Computed values

crystal; space group; case; experiment; functional; volume per atom [Å3/atom]
MgSiN2; P3m1; -; -; SevenNet-l3i5 (machine-learned potential); 11.2
Ga3AlP3As; Cm, no. 8; ε_biax = +0.8% in the (001) plane; -; GFN1-xTB (tight binding); 22.6
LiAgBrI; R3m, no. 160; -; -; MACE-MPA-0 (machine-learned potential); 26.5
Y2Ru3Ni; R-3m, no. 166; -; -; PBEsol; 16.6
NaLiAs2F12; R-3m, no. 166; external pressure of 3 GPa; -; PET-MAD-S 1.6 (machine-learned potential); 13.5
CsBiSeTe; Pmm2; -; -; PBE; 51.7
Pt3Ni3Ge2Si; Pm, no. 6; -; -; PET-OMat-S (machine-learned potential); 13.8
VPtNi; Imm2, no. 44; -; -; PBE; 13.2
CdB2CGe; Pmn21, no. 31; -; -; PBEsol; 13.7
cubic barium zirconium oxide; Pm-3m, no. 221; starting from the Pm-3m structure; volume 14.73 Å³/atom (diffraction); PBEsol; 14.7
AgBaLaTeO6; F-43m, no. 216; -; -; MACE-MPA-0 (machine-learned potential); 15.1
antifluorite dimagnesium germanide; -; -; -; MS2; 21.5
WTi3O8; Cmmm, no. 65; -; -; PBE; 11.0
ZrSi5N8; I-4, no. 82; -; -; GFN1-xTB (tight binding); 11.0
Pb3TiZr2O9; Cmmm; at 3 GPa; -; LDA; 13.0
Cu2HgSnS4; I-42m; -; -; PBE; 22.0